First-principles data

formula; space group; system; theory; remark; result; measured
FrNaTe; No. 129; -; r²SCAN+D4; -; "mean electronic dielectric constant ε∞ 4.155; polarization-averaged long-wavelength refractive index 2.038; birefringence n∥ − n⊥ relative to the optic axis -0.023"; -
SrBi2O6; P-31m; at 12 GPa; PBEsol+D3(BJ); -; "mean electronic dielectric constant ε∞ 4.407; polarization-averaged long-wavelength refractive index 2.099; birefringence n∥ − n⊥ relative to the optic axis -0.241"; -
CaZn3S2Se2; No. 38; -; PBEsol; doubtful; "mean electronic dielectric constant ε∞ 6.648; polarization-averaged long-wavelength refractive index 2.578"; -
Be2Si2As3P; C2; -; SOGGA; doubtful; "mean electronic dielectric constant ε∞ 10.79; polarization-averaged long-wavelength refractive index 3.284"; -
Rb2SeCl4IBr; No. 107; biaxially strained by -1.2% in the (110) plane; r2SCAN; -; "mean electronic dielectric constant ε∞ 3.927; polarization-averaged long-wavelength refractive index 1.982"; -
In4AlP4As; Imm2; -; PBEsol; doubtful; "mean electronic dielectric constant ε∞ 11.07; polarization-averaged long-wavelength refractive index 3.327"; -
K2NiCl4; No. 123; -; PBEsol; doubtful; "mean electronic dielectric constant ε∞ 2.765; polarization-averaged long-wavelength refractive index 1.663"; -
α-Zn2V2O7; C2/c; +1.5% shear strain between [010] and [100]; r²SCAN+D3(BJ); -; "mean electronic dielectric constant ε∞ 4.149; polarization-averaged long-wavelength refractive index 2.037"; -
CdMgSSe; No. 6; -; r²SCAN+D3(BJ); -; "mean electronic dielectric constant ε∞ 4.836; polarization-averaged long-wavelength refractive index 2.199"; -
bismuth tantalate; No. 30; -; r²SCAN+D3(BJ)-ATM; -; "mean electronic dielectric constant ε∞ 5.482; polarization-averaged long-wavelength refractive index 2.341"; -
BaYAgSSe2; No. 63; -; r2SCAN; -; "mean electronic dielectric constant ε∞ 6.332; polarization-averaged long-wavelength refractive index 2.516"; -
Al5P2As3; No. 119; biaxially strained by +1% in the (110) plane; r²SCAN+D3(BJ)-ATM; -; "mean electronic dielectric constant ε∞ 7.879; polarization-averaged long-wavelength refractive index 2.807"; -
Na4Br3I; No. 121; -; r2SCAN; -; "mean electronic dielectric constant ε∞ 2.322; polarization-averaged long-wavelength refractive index 1.524; birefringence n∥ − n⊥ relative to the optic axis 0.000"; -
Cd3S2Te; No. 36; -; PBEsol; doubtful; "mean electronic dielectric constant ε∞ 7.199; polarization-averaged long-wavelength refractive index 2.683"; -
CsRbSb2STe3; No. 1; -; PBEsol; -; "mean electronic dielectric constant ε∞ 7.992; polarization-averaged long-wavelength refractive index 2.827"; -
CaNbNO2; P4mm; -; PBEsol; -; "mean electronic dielectric constant ε∞ 5.349; polarization-averaged long-wavelength refractive index 2.313; birefringence n∥ − n⊥ relative to the optic axis 0.099"; -
orthorhombic lanthanum tantalate; -; -; r2SCAN; -; "mean electronic dielectric constant ε∞ 4.692; polarization-averaged long-wavelength refractive index 2.166"; LaTaO4 (monoclinic P21/c): electronic permittivity 4.63 (ceramic, 300 K, infrared reflectivity fit)
CsPbTlCl6; No. 149; biaxially strained by -1% in the (11-20) plane; r2SCAN; -; "mean electronic dielectric constant ε∞ 2.861; polarization-averaged long-wavelength refractive index 1.691"; -
ZnCd3Te4; No. 25; -; PBEsol; doubtful; "mean electronic dielectric constant ε∞ 9.096; directionally averaged lattice thermal conductivity κL at 300 K 4.788 W/mK; isotropic average of the lattice thermal conductivity tensor at 300 K in the absence of isotopic disorder 4.862 W/mK; polarization-averaged long-wavelength refractive index 3.016"; -
InSnIBr2; C2/m; -; PBEsol; doubtful; "mean electronic dielectric constant ε∞ 7.026; polarization-averaged long-wavelength refractive index 2.651"; -
chalcopyrite CuBS2; -; -; r2SCAN; -; "mean electronic dielectric constant ε∞ 7.784; polarization-averaged long-wavelength refractive index 2.790"; -
Zn3CdAs4O14; No. 1; -; PBEsol; -; "mean electronic dielectric constant ε∞ 3.923; polarization-averaged long-wavelength refractive index 1.981"; -
NaLiAu2Pb2Te4; P2; -; N12; -; "mean electronic dielectric constant ε∞ 11.73; polarization-averaged long-wavelength refractive index 3.425"; -
MgHgS2; R3m; -; N12; doubtful; "mean electronic dielectric constant ε∞ 5.990; polarization-averaged long-wavelength refractive index 2.447"; -
Zn3CdP8; P1; -; r2SCAN; -; "mean electronic dielectric constant ε∞ 8.956; polarization-averaged long-wavelength refractive index 2.993"; -
Zn2Sn3O8; C2/m; -; r²SCAN+D3(BJ); -; "mean electronic dielectric constant ε∞ 3.930; polarization-averaged long-wavelength refractive index 1.982"; -
ScAlF6; No. 148; -; PBEsol; -; "mean electronic dielectric constant ε∞ 2.095; polarization-averaged long-wavelength refractive index 1.447; birefringence n∥ − n⊥ relative to the optic axis 0.000"; -
cubic indium germanate; -; -; r²SCAN+D3(BJ)-ATM; -; "mean electronic dielectric constant ε∞ 4.274; polarization-averaged long-wavelength refractive index 2.067; birefringence n∥ − n⊥ relative to the optic axis 0.000"; -
Zn2SiGePAs3; P1; -; PBEsol; doubtful; "mean electronic dielectric constant ε∞ 13.76; polarization-averaged long-wavelength refractive index 3.709"; -
RbTlPdF3Br; No. 6; biaxially strained by +2% in the (001) plane; r2SCAN; -; "mean electronic dielectric constant ε∞ 3.142; polarization-averaged long-wavelength refractive index 1.772"; -
MgLa2SiO6; No. 87; biaxially strained by -2.4% in the (001) plane; r²SCAN+D3(BJ)-ATM; -; "mean electronic dielectric constant ε∞ 4.381; polarization-averaged long-wavelength refractive index 2.093; birefringence n∥ − n⊥ relative to the optic axis 0.047"; -
Ca2CdS3; No. 71; -; PBEsol; doubtful; "mean electronic dielectric constant ε∞ 6.678; polarization-averaged long-wavelength refractive index 2.584"; -